Simulation summary

Crystal; Symmetry; Functional; Computed Eg [eV]; measured
Ba2CeThO6; P2_1/c; HSE06; 4.09; -
AuInO2; R-3m; r2SCAN+rVV10; 0.26; -
CdZn2Sn3N6; I-42d; HSE06; 0.98; -
GaAlSb2; Pmn21; r2SCAN+rVV10; 1.04; -
Bi10MnTe7; P3m1; r2SCAN+rVV10; 0.00; -
CuSe (copper(II) selenide); P6_3mc; r2SCAN+rVV10; 0.00; -
ordered Ga1.5Al0.5O3; Pna2_1; r2SCAN+rVV10; 3.63; Ga1.5Al0.5O3 (alloy, monoclinic beta, C2/m): band gap 5.15 eV (film, XPS energy loss onset)
BiSbSe2S; C2/m; HSE06; 1.35; -
RbCeSnSe4; P4/nbm; HSE06; 2.07; -
ordered Ba0.5Ca0.5Te; P-3m1; HSE06; 2.01; -
KBiWMoO8; I-4; G0W0 with spin-orbit coupling; 4.11; -
anatase HfO2; I41/amd; HSE06; 6.13; HfO2 (monoclinic, P21/c): band gap 5.8 eV
KBeAs; P4/nmm; HSE06; 1.69; -
ordered Sr0.5Ca2.5GeSe2S2; Cm; G0W0 with spin-orbit coupling; 2.08; -
Tl2PbZrS4; C2/c; r2SCAN+rVV10; 1.12; -
ordered Sr0.75Ca0.25Bi3; P4/mmm; r2SCAN+rVV10; 0.00; -
ordered CdIBr0.5Cl0.5; Cmc2_1; HSE06; 3.14; -
Rh6In3SbS4; P2/m; HSE06; 0.12; -
Cs2Ba4Sc20Hf2Ge6N17; I4/mmm; PBEsol; 0.00; -
ZnAlAsS; Pmn2_1; r²SCAN; 2.17; -
B5As4P; R3m; HSE06+D3; 1.79; -
In4Ga3O9(AsO4); R3; HSE06; 2.62; -
Cd3I5; C2/m; HSE06; 2.51; -
HgBe3I6; R-3; HSE06; 3.63; -
Mn3MoO6; R3; HSE06; 2.25; -
LiAlO2 (lithium aluminate); I-42d; PBE0; 7.71; -
CrTe16S7O56; Pm; HSE06; 3.18; -
Y11Al23Ge2N36; P1; r2SCANh; 2.26; -
Na7CuSi8O8N8; P1; HSE06; 4.22; -
HgAl2O4; Fd-3m; HSE06; 2.92; -
ZnAl2SiN4; I-42m; DD-r2SCANH with spin-orbit coupling; 5.40; -
MgTiSi2Te6; R3; HSE06; 1.31; -